Benchmark for NH4(HF)3F (R3c)

Volume
- calculated, r2SCAN+rVV10: 8.07 Å³/atom
- lab: 8.76 Å³/atom (diffraction)